First-principles data

Fe₂Pt₃Ni₂ (I4mm) / hybrid DFT (HSE06) (remark: doubtful: it includes the strain energy of another functional's geometry) / formation energy -0.33 eV per atom
Cr₅B₃ (I4/mcm) / DFT (r2SCAN) / calculated energy gap 0.00 eV [lab value: band gap 0 eV (metallic, no gap)]
Au₅Sn₄Bi (P3m1) / LDA+SOC (remark: doubtful: it includes the strain energy of another functional's geometry) / formation energy 0.00 eV per atom
Ta₄V₂Ge₅ (Ibam) / r2SCAN+rVV10 / electronic density of states near the Fermi level (within about 0.4 eV) 0.543 states/eV per atom
MoS2 (R-3m), on the lattice of NbS2 / rVV10 / electronic density of states near the Fermi level (within about 0.2 eV) 0.513 states/eV per atom / avg. Fermi velocity vF 2.887 10⁵ m/s / GH 22.20 GPa / E_VRH 52.75 GPa / C11 112.0 GPa / C12 -0.63 GPa [lab value: unstrained MoS2 (phase not stated): Young's modulus 270 GPa (2D material)]
CsRbZnFeH₆ (P3m1) / N12-SX / calculated energy gap 3.91 eV
Mg₂Ga₂S₅ (P3̄m1), +1% biaxial strain in the (0001) plane / rev-vdW-DF2 / energy difference ΔE with respect to the unstrained lattice 1.611 meV atom⁻¹ / direction-averaged in-plane stress σip (positive for tension) 1.349 GPa
Zn₂Hg₂SSe₃ (P3m1) / B3PW91 / calculated minimum vertical band gap 1.111 eV
Mg5MnPt6 (Immm) / DFT (PBEsol) (remark: not the ground state) / net magnetization 0.36 μ_B/atom
FePt₆Cd (P4/mmm) / DFT (PBEsol) / formation energy -0.20 eV per atom
CaO₆Br₂ (C2/c) / DFT (PBEsol) / static dielectric constant 11.9
Y₃Ni₄Si₄ (Immm) / DFT (r2SCAN) / volumetric mass density 5.833 g/cm³ / mean nearest-neighbour distance 2.547 Å / cell parameter a 4.020 Å / unit-cell parameter b 6.557 Å / lattice parameter c 13.26 Å / mean radius of the first coordination shell around the silicon site 2.628 Å
NaLaSi2O6 (P4/mmm) / DFT (PBEsol) / C33 298.5 GPa / C44 183.2 GPa / Poisson's ratio from the Hill-averaged bulk and shear moduli 0.247 / polycrystalline longitudinal elastic wave velocity vl 8.674 km/s / aggregate shear-wave velocity VS 5.031 km/s / θD from elastic constants 784.2 K
LaKF₄ (P4/mmm) / hybrid DFT (HSE06) / average volume per atom 17.3 Å^3/atom
K₄AuH₃ (Fmmm) / r2SCAN50 / calculated energy gap 4.71 eV
FePt₃Ni₂ (P1̄), P-1 order / EAM (force field) / average volume per atom 12.7 Å^3/atom
Hg₈SeTe₇ (Fmm2) / MACE-MPA-0 (machine-learned potential) / GH 14.24 GPa / E_VRH 37.90 GPa / Poisson's ratio from the Hill-averaged bulk and shear moduli 0.331 / polycrystalline longitudinal elastic wave velocity vl 2.766 km/s / aggregate shear-wave velocity VS 1.390 km/s / θD from elastic constants 140.2 K
SrWF6 (Fm-3m), started as I4/m / DFT (PBEsol) / relative total energy (P312 phase taken as zero) -23.48 meV atom⁻¹
Be2Mg5S4Se3 (R3m) / PET-MAD-S 1.6+D3(BJ) (machine-learned potential) / lowest zone-centre optic mode frequency (negative when imaginary) 29.47 cm-1
Mo₂Si (P6̄2m) / MACE-MPA-0 (machine-learned potential) / average volume per atom 14.6 Å^3/atom
MoSbBi (C2/m) / r2SCAN+rVV10 / electronic density of states near the Fermi level (within about 0.2 eV) 0.480 states/eV per atom
TiRhCoIn (I4̄m2) / DFT (LDA) / net magnetization 0.00 μ_B/atom
Cs₂KCrBrCl₅ (I4mm) / SevenNet-l3i5 (machine-learned potential) / GH 7.41 GPa / E_VRH 19.26 GPa / C11 27.08 GPa / C12 16.05 GPa / C13 6.30 GPa / C33 33.15 GPa
Zr₃MoC₄ (I4/mmm) / DFT (r2SCAN) / electronic density of states near the Fermi level (within about 0.2 eV) 0.350 states/eV per atom
NbMoS₄ (R3m), +3% shear strain between [11-20] and [1-100] / HSE06+D3(BJ) / electronic density of states near the Fermi level (within about 0.2 eV) 0.328 states/eV per atom / energy difference ΔE with respect to the unstrained lattice 3.689 meV atom⁻¹ / shear stress 2.445 GPa
Ag₂SbAsSe₄ (Imma) / PET-MAD-S 1.6 (machine-learned potential) / lowest zone-centre optic mode frequency (negative when imaginary) -73.51 cm-1
Nb₂Re₂S₅Te₃ (P3m1), +2% biaxial strain in the (0001) plane / N12-SX / calculated energy gap 0.00 eV
Na3MnO4 (I-42m) / hybrid DFT (HSE06) / net magnetization 0.25 μ_B/atom
rhombohedral perovskite LaCuO₃, +2% uniaxial strain along [11-20] / PET-MAD-S 1.6 (machine-learned potential) / average volume per atom 11.4 Å^3/atom [lab value: unstrained LaCuO3 (R-3c): volume 11.54 Å³/atom (diffraction)]
YScO₃ (Pnma) / GW (G₀W₀@r2SCAN) / strong-absorption onset (α = 10 μm⁻¹) 7.200 eV / reflectance at 589 nm 10.61 % / refractive index at 589 nm 1.966 / extinction coefficient at 589 nm 0.000 / refractive index at 193 nm 2.397 / extinction coefficient at 193 nm 0.000
ZnTa₂O₆ (C2), +2.4% biaxial strain in the (001) plane / DFT (r2SCAN) / average volume per atom 12.8 Å^3/atom [lab value: unstrained ZnTa2O6 (Pbcn): volume 11.32 Å³/atom (diffraction)]
CoNiCu₃Al₅ (P4mm) / DFT (PBEsol) / electronic density of states near the Fermi level (within about 0.2 eV) 0.266 states/eV per atom / spin polarization near the Fermi level -9.01 % / largest local magnetic moment (spin contribution) 0.559 μB